Computed values

| Crystal | Space group | Functional | Volume [Å³ per atom] | expt. |
|---|---|---|---|---|
| SbSe2 | C2/m | r²SCAN+rVV10 | 27.8 | - |
| Ag2CuO(SeO3) | P-1 | r²SCAN+rVV10 | 14.3 | - |
| Ga5RuO4 | C2/m | r2SCAN meta-GGA | 12.1 | - |
| MnBO3 | C2/c | r²SCAN+U | 9.1 | - |
| Cu5RuO4 | P-1 | r2SCAN meta-GGA | 11.6 | - |
| Y3BiO6 | Ia-3 | r²SCAN+rVV10 | 15.3 | - |
| AlTiSe3 | Pm | r²SCAN+rVV10 | 22.8 | - |
| Nb4S5 | Cmc2_1 | r²SCAN+rVV10 | 17.2 | - |
| SrZrO3 | R-3 | r2SCAN meta-GGA | 15.0 | SrZrO3 (Pnma): volume 13.79 Å³/atom (diffraction) |
| NaHgAs | P2_1/m | r²SCAN+rVV10 | 25.9 | - |
| Zn2PdIrS5 | Pm | r²SCAN+rVV10 | 18.4 | - |
| BeNiCr2O5 | Pbam | r2SCAN meta-GGA | 9.4 | - |